[LAK] Si (silicon): volume = 20.4 Å³ per atom; vs measured: volume 20.02 Å³/atom (diffraction)
[vdW-DF2] Fe2CoGa (F-43m): volume = 12.6 Å³ per atom; vs measured: Fe2CoGa (Fm-3m): volume 11.99 Å³/atom (diffraction)
[vdW-DF-cx] Ni2TaAl (Fm-3m): volume = 13.0 Å³ per atom
[revPBE+D3] gillespite I (BaFeSi4O10) (remark: D3 may have made this false): volume = 14.5 Å³ per atom; vs measured: volume 14.19 Å³/atom (diffraction)
[PBE+D3] TbFeO3 (Pnma): volume = 11.3 Å³ per atom; vs measured: volume 11.39 Å³/atom (diffraction)
[LDA] SrAuSi3 (strontium gold silicide) (I4mm, No. 107): volume = 18.6 Å³ per atom
[BLYP] OsAl2 (I4/mmm): volume = 14.5 Å³ per atom
[r2SCANh] orthorhombic PtSi (Pnma): volume = 14.9 Å³ per atom; vs measured: volume 14.95 Å³/atom (diffraction)
[r²SCAN] γ-CsPbI3 (Pnma): volume = 48.9 Å³ per atom; vs measured: volume 44.39 Å³/atom (293 K, diffraction)
[PBEsol] α-tungsten hexachloride: volume = 27.1 Å³ per atom; vs measured: volume 25.50 Å³/atom (diffraction)
[MS2] Co2SiO4 (cobalt orthosilicate) (Pnma, No. 62): volume = 10.5 Å³ per atom; vs measured: volume 10.51 Å³/atom (55 K, diffraction)
[optB86b-vdW] hexagonal praseodymium(III) oxide: volume = 15.8 Å³ per atom; vs measured: Pr2O3 (P321): volume 15.40 Å³/atom (diffraction)
[r2SCAN, at 300 K with vibrations] TiBe12 (I4/mmm): volume = 8.7 Å³ per atom
[SCAN] LiBO2 (lithium metaborate) (P21/c, No. 14): volume = 9.1 Å³ per atom; vs measured: volume 9.26 Å³/atom (diffraction)
[HSEsol] Pb5(PO4)3Cl (lead chlorophosphate) (P63/m, No. 176): volume = 14.8 Å³ per atom; vs measured: volume 15.14 Å³/atom (diffraction)
[vdW-DF-cx] tetragonal CsAuCl3 perovskite: volume = 29.2 Å³ per atom; vs measured: volume 30.49 Å³/atom (diffraction)
[PBEsol] 2-MnP4 (P-1): volume = 14.2 Å³ per atom; vs measured: volume 14.61 Å³/atom (diffraction)
[B3LYP] Ni3Ti-type TiPd3: volume = 15.4 Å³ per atom; vs measured: TiPd3 (Pm-3m): volume 13.94 Å³/atom (diffraction)
[MS2] VMoO5 (P4/n): volume = 13.6 Å³ per atom; vs measured: volume 13.30 Å³/atom (diffraction)
[PET-MAD (a learned potential that was trained on r2SCAN), at its own relaxed structure and not DFT's] dolomite calcium magnesium carbonate: volume = 10.7 Å³ per atom; vs measured: volume 10.67 Å³/atom (diffraction)
[r2SCAN+D3] chalcopyrite CdGeP2 (I-42d): volume = 22.1 Å³ per atom; vs measured: volume 22.15 Å³/atom (diffraction)
[BLYP] calcite-type cadmium carbonate: volume = 12.4 Å³ per atom; vs measured: volume 11.39 Å³/atom (diffraction)
[PBE+D3] Tl2BiP2S7 (C2/c, No. 15) (remark: D3 may have made this false): volume = 25.4 Å³ per atom; vs measured: volume 25.30 Å³/atom (175 K, diffraction)
[PBE+D3] OsSb2 (osmium diantimonide) (Pnnm, No. 58): volume = 21.4 Å³ per atom; vs measured: volume 20.95 Å³/atom (diffraction)
[PBE] Ni3P (I-4): volume = 11.0 Å³ per atom; vs measured: volume 10.98 Å³/atom (diffraction)
[PBEsol] cubic calcium zirconate (Pm-3m, No. 221): volume = 13.8 Å³ per atom; vs measured: volume 12.99 Å³/atom (diffraction)
[BLYP] spinel Yb2CdS4: volume = 26.5 Å³ per atom; vs measured: volume 24.24 Å³/atom (diffraction)
[vdW-DF-cx] InI (indium(I) iodide) (Cmcm, No. 63): volume = 35.2 Å³ per atom; vs measured: volume 37.20 Å³/atom (diffraction)
[PBE0] RbTiO(AsO4) (Pna21): volume = 15.0 Å³ per atom; vs measured: volume 14.78 Å³/atom (10 K, diffraction)
[BEEF-vdW] La3Si2 (lanthanum silicide) (P4/mbm, No. 127): volume = 28.0 Å³ per atom
[HSE06+D3] scheelite strontium tungstate (I41/a, No. 88): volume = 14.3 Å³ per atom
[revPBE] ferroelectric tin thiohypodiphosphate (remark: it relaxed far from the starting structure): volume = 38.8 Å³ per atom; vs measured: volume 22.86 Å³/atom (diffraction)